Computed values

GaN (#194) by r2SCAN => calculated band gap 1.87 eV [measured: GaN (P63mc): band gap 3.34 eV]
AuTi₃Cl₅ (#8) by HSE06 => calculated band gap 1.05 eV